PBEsol predicts that ferberite (iron tungstate) (uniaxial strain ε = +2% along [001]) has a magnetization M of 0.67 μB/atom.
rev-vdW-DF2 predicts that Si2C3 in No. 160 (pressure: 6 GPa) has a computed band-gap energy of 0.00 eV.
PBE gives a sheet of BiSb3Se6 (remark: doubtful: the cells may differ in a second way, such as a distortion that only some of them made, so their differences needn't come from the stated change) an ionization energy of 5.17 eV.
SevenNet-l3i5 (machine-learned potential) gives LaMoSb3 in No. 57 (remark: without LO-TO splitting) a highest-frequency Γ mode without LO–TO splitting of 200 cm⁻¹.
PET-MAD-S 1.6 (machine-learned potential) gives Ag2NiSn in No. 129 ((110) in-plane biaxial strain of +2%) a mean atomic volume of 16.9 Å³ per atom.
PET-MAD-S 1.6 (machine-learned potential) predicts that ThCr2Si2-type BaRh2As2 in No. 139 (uniaxial strain ε = +1% along [100]) has a mean atomic volume of 21.6 Å³ per atom.
MACE-MPA-0 (machine-learned potential) gives Sn2Ge5Si5 in No. 6 a mean atomic volume of 23.9 Å³ per atom.
r²SCAN+D3(BJ) gives SnPtS4 in No. 10 an average nearest-neighbor distance at the 6-coordinate Sn site of 2.555 Å.
PBE predicts that CrTi2TaC4 in Cmmm (+2% uniaxial strain along [001]) has a magnetization M of 0.00 μB/atom.
PET-MAD-S 1.6 (machine-learned potential) gives ZrSi5Ge6 in No. 156 (remark: without LO-TO splitting) a highest-frequency Γ mode without LO–TO splitting of 403 cm⁻¹.
MACE-MPA-0 (machine-learned potential) predicts that MgMn5S3Se3 in No. 156 ((10-10) in-plane biaxial strain of +3%) has a total energy per atom referenced to zero strain of 7.938 meV per atom and a mean in-plane stress σ∥ (positive = tensile) of 1.768 GPa.
PBE gives Cd2SeSO8 in No. 6 ((001) in-plane biaxial strain of +1%) (remark: doubtful) a hole conductivity effective mass (directional harmonic mean) of 2.132 m0.
PBEsol gives lead tin fluoride (PbSnF4) in No. 4 a computed band-gap energy of 3.23 eV. In experiments on PbSnF4 (fluorite, Fm-3m), the band gap is 3.5 eV (quenched to room temperature).
GW (G₀W₀@PBE) predicts that zinc-blende ZnS in F-43m (+2% uniaxial strain along [111]) has a computed direct band gap of 3.230 eV. Experiment gives unstrained ZnS (zincblende, F-43m) a band gap of 3.66 eV (300 K).
PBE+U gives GdAgZrO4 in No. 57 a highest spin magnetic moment among all atomic sites of 6.840 μB.
PBEsol gives spinel MnTi2O4 (uniaxial strain ε = +1.5% along [110]) a mean atomic volume of 10.9 Å³ per atom.
SevenNet-l3i5 (machine-learned potential) predicts that nickel monoaluminide (NiAl) in No. 166 ((0001) in-plane biaxial strain of +3%) has a total energy per atom referenced to zero strain of 15.92 meV per atom and a mean in-plane stress σ∥ (positive = tensile) of 6.096 GPa.
PBEsol gives Ir3Ag in Cmmm (on the lattice of Pt3Ag) an average nearest-neighbor distance ⟨dNN⟩ of 2.748 Å and an average nearest-neighbor distance at the 12-coordinate Ir site of 2.785 Å.
r2SCAN predicts that calcite CaCO3 in R-3c (at 4 GPa) has a mean atomic volume of 11.7 Å³ per atom. Measurements on CaCO3 (R-3c) at ambient pressure find a volume of 12.14 Å³/atom (diffraction).
r²SCAN+D3(BJ)-ATM gives tungsten disulfide (WS2) in No. 194 ((0001) in-plane biaxial strain of -1.2%) (remark: without LO-TO splitting) a highest-frequency Γ mode without LO–TO splitting of 448 cm⁻¹. In experiments on WS2 (P63/mmc), the highest zone-centre phonon is 438 cm⁻¹ (at 300 K, by infrared reflectance, on a pressed pellet).
rVV10 gives SbOBr3 in No. 12 a minimum optical phonon frequency ω_min at the Γ point (imaginary modes negative) of -41.83 cm⁻¹.
LDA (VWN) gives Mn4AuZn3 in No. 123 (uniaxial strain ε = -1% along [100]) a magnetization M of 1.67 μB/atom.
PBEsol gives CdCuO2 in P4/mmm a mean atomic volume of 11.3 Å³ per atom.
PBEsol gives HgZrNSb in P3m1 a computed band-gap energy of 0.00 eV.
PET-OMat-S+D3(BJ) (machine-learned potential) gives K2AgVS4 in No. 70 a formation energy per atom of -1.01 eV atom⁻¹.
rev-vdW-DF2 predicts that D019 Ti3Ga in No. 194 (uniaxial strain ε = +1.5% along [11-20]) has a mean atomic volume of 16.2 Å³ per atom. In experiments on unstrained Ti3Ga (P63/mmc), the volume is 16.54 Å³/atom (diffraction).
r²SCAN0 gives ScAlN2 in No. 123 ((001) in-plane biaxial strain of -1%) a computed band-gap energy of 2.87 eV.
PBEsol gives MnZnPI in Cm a computed band-gap energy of 0.00 eV.
LDA predicts that Ca2TiVO6 in No. 123 (at the lattice parameters of Sr2TiVO6) has a magnetization M of 0.06 μB/atom.
PBEsol gives WC-type tantalum arsenide a formation energy per atom of -0.60 eV atom⁻¹.
GLLB-SC predicts that Zn4S3Te in No. 8 has a computed band-gap energy of 1.59 eV.
MACE-MPA-0 (machine-learned potential) predicts that Cd2SeTe in No. 129 (initial space group: Pmn21) (remark: doubtful: it includes the strain energy of another functional's geometry) has a formation energy per atom of -0.38 eV atom⁻¹.